DFT results

tetragonal AgTlI2 [I4/mcm], -0.5% equibiaxial strain in (001); SevenNet-0 (machine-learned potential); average volume per atom 35 Å3/atom; vs experiment: unstrained AgTlI2 (I4/mcm): volume 33.30 Å³/atom (diffraction)
trigonal ordered GaAs0.875P0.125 [P3m1], -1.6% equibiaxial strain in (0001); GFN1-xTB (tight binding); lowest zone-centre optic mode frequency (negative when imaginary) 25.23 cm-1
monoclinic GaAlO3 [Cm], +0.75% equibiaxial strain in (001); PET-OMat-S (machine-learned potential); total energy per atom referenced to zero strain 1.352 meV per atom; avg. in-plane stress (+ = tension) 2.751 GPa
trigonal PbZnSSe [P3m1]; PBEsol; average volume per atom 27 Å3/atom